DFT results

[r²SCAN+rVV10] SnLa4Se3 (I4/mmm): volume per atom = 30 A^3/atom
[r2SCAN] C-type AlP3O9: volume per atom = 11 A^3/atom; vs measured: volume 11.39 Å³/atom (diffraction)
[r2SCAN] InLa2N (Cmcm): volume per atom = 24 A^3/atom
[r²SCAN+rVV10] ordered Sr0.5Ca0.5Sb2 (Pm): volume per atom = 30 A^3/atom